DFT results

1. InNb5 (101) surface (space group P4/mmm), thickness t = 9.6 Å: r²SCAN calculated energy band gap 0.00 eV
2. epsilon-InSe: PBEsol+D3(BJ) hole effective mass (harmonic mean over directions) 0.108 m0; vs measured: InSe (3-layer polytype, R3m): hole mass 0.73 m_e (in the basal plane, photoluminescence of acceptor levels)
3. CuIrO4 (space group I41md), neutral vacancy on the Ir sublattice, cell size N_atoms = 24: r²SCAN mean radial shift ⟨Δr⟩ of the defect's first neighbours (negative if inward) 0.100 Å, largest host-atom relaxation distance 0.614 Å
4. CN5Nb4Ta2 (100) surface (space group C2/m), thickness t = 16.9 Å: LDA calculated energy band gap 0.00 eV